{"compound": "CoCuBaO3", "space_group": "C2/c, No. 15", "method": "r2SCAN", "net magnetic moment μ [μ_B/atom]": 0.00}
{"compound": "CaLi4O3", "space_group": "R-3m, No. 166", "method": "r2SCAN", "mean atomic volume [Å3/atom]": 9.5}
{"compound": "indium oxide chloride (InOCl)", "space_group": "C2/m, No. 12", "experimental value": "InOCl (Pmmn): density 4.64 g/cm³", "method": "HSEsol", "computed direct gap Eg^dir [eV]": 3.84, "theoretical density [g/cm3]": 4.94, "energy relative to the most stable decomposition products [meV atom⁻¹]": 61}
{"compound": "V3K3O8", "space_group": "P-3m1, No. 164", "method": "r²SCAN+U", "maximum local magnetic moment [μ_B]": 1.48, "magnetization [T]": 0.00, "min(E_non-FM) − EFM [meV per magnetic atom]": -4}
{"compound": "half-Heusler NiScSb", "method": "HSE06", "computed direct gap Eg^dir [eV]": 1.57}
{"compound": "Be2Ni4KAs2", "space_group": "I4/mmm, No. 139", "method": "r2SCAN", "computed band-gap energy [eV]": 0.00}
{"compound": "SnCo2Mg", "space_group": "Fm-3m, No. 225", "method": "PBE", "mean atomic volume [Å3/atom]": 14.3}
{"compound": "V2CsO5", "space_group": "P2_1/m, No. 11", "experimental value": "V2CsO5 (P21/c): volume 16.89 Å³/atom (diffraction)", "method": "r2SCAN", "mean atomic volume [Å3/atom]": 17.6}
{"compound": "NbTi", "space_group": "P2_1/m, No. 11", "method": "r2SCAN", "heat of formation [eV atom⁻¹]": 0.02}
{"compound": "KAs4O6Br", "space_group": "P6/mmm, No. 191", "experimental value": "volume 17.91 Å³/atom (diffraction)", "method": "PBE", "mean atomic volume [Å3/atom]": 19.2}
{"compound": "BiPbNaTe3", "space_group": "Cm, No. 8", "method": "r²SCAN+rVV10", "energy relative to the most stable decomposition products [meV atom⁻¹]": 18}
{"compound": "lithium aluminum disulfide (LiAlS2)", "space_group": "P4_12_12, No. 92", "method": "r2SCAN", "heat of formation [eV atom⁻¹]": -1.44}
{"compound": "V5TiB2", "space_group": "Pmmn, No. 59", "method": "PBE", "heat of formation [eV atom⁻¹]": -0.40}
{"compound": "Mo2AlC MAX phase", "space_group": "P63/mmc", "method": "r²SCAN+rVV10", "mean atomic volume [Å3/atom]": 13.1}
{"compound": "ReVUB6", "space_group": "Imm2, No. 44", "method": "the learned potential PET-OMATPES, at its own relaxed structure and not DFT's", "equilibrium volume predicted by a machine-learned interatomic potential [Å3/atom]": 9.75, "E_f (MLIP energies, MLIP-relaxed geometries) [eV atom⁻¹]": -0.580, "machine-learned force field energy above the hull of competing phases at MLFF-optimised geometries [meV atom⁻¹]": 66}
{"compound": "cubic perovskite caesium manganese fluoride", "method": "r²SCAN+U+rVV10", "mean atomic volume [Å3/atom]": 16.0}